Computed values

Crystal	Space group	System	Theory	Remark	Result	observed
PtCu4	I4/m	-	PET-OMAD-S (machine-learned potential)	-	heat of formation -0.10 eV atom⁻¹	-
alpha-Li2O	-	Re dopant on a Li site, 2.5% Re doping	PBEsol0	-	calculated largest gap near E_F 2.583 eV; calculated energy of the lowest unoccupied state relative to the highest occupied state 2.583 eV; net spin magnetic moment per cell 2 μ_B; highest spin magnetic moment among all atomic sites 0.981 μ_B	undoped Li2O (Fm-3m): band gap 8.0 eV
CoI3	C2/m	neutral H interstitial, 32-atom cell, I-rich	PET-OMat-S (machine-learned potential)	doubtful: it includes the strain energy of another functional's geometry	formation energy E_f 0.92 eV	-
scheelite-type CaMoO4	I41/a	Ga substituting for Ca, 1 in 4	v2-sregTM	-	net spin magnetic moment per cell 1.001 μ_B; highest spin magnetic moment among all atomic sites 0.375 μ_B	-
Ca2SiGeO6	Fm-3m	-	DFT (PBEsol)	-	polycrystalline transverse sound velocity 5.483 km/s; θ_D from the mean sound velocity 846.0 K	-
NbSe5	Cmcm	sheet, 2 layers	r2SCAN+D3(BJ)	doubtful	WF 4.37 eV	-
BaWO4	P2_1/m	N dopant on an O site (site 2 of 3), substitution level 1/16	r2SCAN meta-GGA	-	calculated largest gap near E_F 1.949 eV; calculated energy of the lowest unoccupied state relative to the highest occupied state 0.701 eV	-
MgZrPd2	P4/mmm	-	r2SCAN meta-GGA	-	unit-cell parameter a 3.265 Å; cell length c 6.562 Å	-
Na4BrI3	Pm-3m	neutral Na antisite on the Br site, 32-site supercell, all Δμ = 0 relative to the elemental phases	HSE06 hybrid DFT	doubtful: it includes the strain energy of another functional's geometry	formation energy E_f 4.57 eV	-
MgNiZn11	P-1	Ga dopant on a Zn site (next to 10 Zn), substitution level 1/22	DFT (PBEsol)	-	electronic DOS in a window of about ±0.4 eV centered on the Fermi energy 0.304 states/eV per atom	-
LaMn2SiN	Cmcm	-	r2SCAN meta-GGA	not the ground state; doubtful: it includes the strain energy of another functional's geometry	heat of formation -0.72 eV atom⁻¹	-
Ag3NbSe2Te2	Cmm2	neutral Nb antisite on the Te site, calculated in a cell of 32 atoms	WC	-	calculated energy of the lowest unoccupied state relative to the highest occupied state 0.052 eV	-
A15 Nb3Si	Pm-3n	Au dopant on a Si site, substitution level 1/8	HSE06 hybrid DFT	-	substitutional energy 1.24 eV	-
BiSbSTe2	-	sheet	r2SCAN meta-GGA	-	E_vac − E_VBM 5.42 eV	-
HfNbAg	P4/nmm	(100)-oriented surface, 8.5 Å thick film	MACE-MPA-0 (machine-learned potential)	-	surface formation energy 1.70 J/m2	-
HfZr5VSb2	Amm2	-	DFT-LDA	doubtful: it includes the strain energy of another functional's geometry	mixing enthalpy with respect to P-62m Zr6VSb2 and P-62m Hf6VSb2 11.15 meV atom⁻¹	-
CaZn3Ge2	C2/m	(001)-oriented surface, 13.5 Å thick film	r2SCAN+SOC	-	WF 2.96 eV	-
Ru3CoAl4	I4/mmm	(100)-oriented surface, 6.2 Å thick film	SevenNet-l3i5 (machine-learned potential)	-	surface formation energy 2.23 J/m2	-
V2FeNiSn2	I-42d	-	DFT (PBEsol)	-	m_e* 1.34 m0	-
SnGe4S4Te	R3m	(11-20)-oriented surface, 5.8 Å thick film	HSE06 hybrid DFT	-	calculated VBM–CBM gap 0.88 eV	-
TiNbPd2Si2	Pmn2_1	-	SCAN	doubtful: the average over energy may be far from the value at the Fermi level itself, and can even change the other way	electronic DOS in a window of about ±0.4 eV centered on the Fermi energy 0.527 states/eV per atom	-
Ti2Mo2CN	Imm2	-	DFT-LDA	-	electronic DOS in a window of about ±0.2 eV centered on the Fermi energy 0.815 states/eV per atom	-
La2RhAs2	P6_3/mmc	(11-20)-oriented surface, 4.2 Å thick film	EV93	-	WF 3.14 eV	-
CaAuZn3	I4mm	(100)-oriented surface, 6.1 Å thick film	DFT (PBEsol)	-	surface formation energy 0.97 J/m2	-